We ran PBEsol on NbV₂N₃ (space group P6̄, no. 174) ((0001)-plane biaxial strain: +2.25%) and found that its volume per atom is 10.2 A^3/atom. We ran PBE on Cd₅S₂Se₃ (space group C2/m, no. 12) and found that its volume per atom is 22.3 A^3/atom. We ran PBE+U on Ni₄EuC (space group P6/mmm, no. 191) and found that its volume per atom is 12.8 A^3/atom. When zinc-blende CdTe (space group F-43m) (+0.5% biaxial strain in the (110) plane) is calculated with PET-OMAD-S (machine-learned potential), the volume per atom is 34.5 A^3/atom. Experimentally, unstrained CdTe (F-43m) has a volume of 34.01 Å³/atom (diffraction). When Ti₂SrBaO₆ (space group Amm2, no. 38) is calculated with r²SCAN, the volume per atom is 12.5 A^3/atom. When Ni₅PtFe₂Mn₂ (space group P4mm, no. 99) (uniaxially strained by +0.5% along [001]) is calculated with r²SCAN+rVV10, the volume per atom is 12.0 A^3/atom. When AlGa₂N₃ (space group P3m1, no. 156) ((101̄0)-plane biaxial strain: +1.2%) is calculated with PBE, the volume per atom is 11.6 A^3/atom. We ran PET-OMat-S (machine-learned potential) on AsMn₂SbO₆ (space group R3m, no. 160) and found that its volume per atom is 13.7 A^3/atom. When SrSi6N8 (space group Imm2) is calculated with PBEsol, the volume per atom is 11.8 A^3/atom. In the lab, SrSi6N8 (Imm2) shows a volume of 11.64 Å³/atom (diffraction). We ran PBEsol on CaBGeO (space group P4/nmm, no. 129) and found that its volume per atom is 13.9 A^3/atom. We ran PBE on AlIn₂P₂As (space group P3m1, no. 156) ((0001)-plane biaxial strain: +3%) and found that its volume per atom is 26.6 A^3/atom. We ran MACE-MPA-0 (machine-learned potential) on TaMo5N6 (space group C2/m) (+2% biaxial strain in the (001) plane) and found that its volume per atom is 10.4 A^3/atom. We ran LDA on Ti₂SiGe (space group P6̄m2, no. 187) ((112̄0)-plane biaxial strain: +2%) and found that its volume per atom is 16.6 A^3/atom. We ran PBEsol on PdSb (space group F4̄3m, no. 216) and found that its volume per atom is 25.9 A^3/atom. Measurements on PdSb (P63/mmc) find a volume of 20.10 Å³/atom (diffraction). When SnCuF₆ (space group R3̄, no. 148) (uniaxially strained by -1% along [0001]) is calculated with PET-OMat-S (machine-learned potential), the volume per atom is 14.0 A^3/atom. Measurements on unstrained SnCuF6 (R-3) find a volume of 13.12 Å³/atom (diffraction). When CaCN₂ (space group R3̄m, no. 166) is calculated with optB88-vdW, the volume per atom is 14.6 A^3/atom. In experiments on it, the volume is 14.54 Å³/atom (diffraction).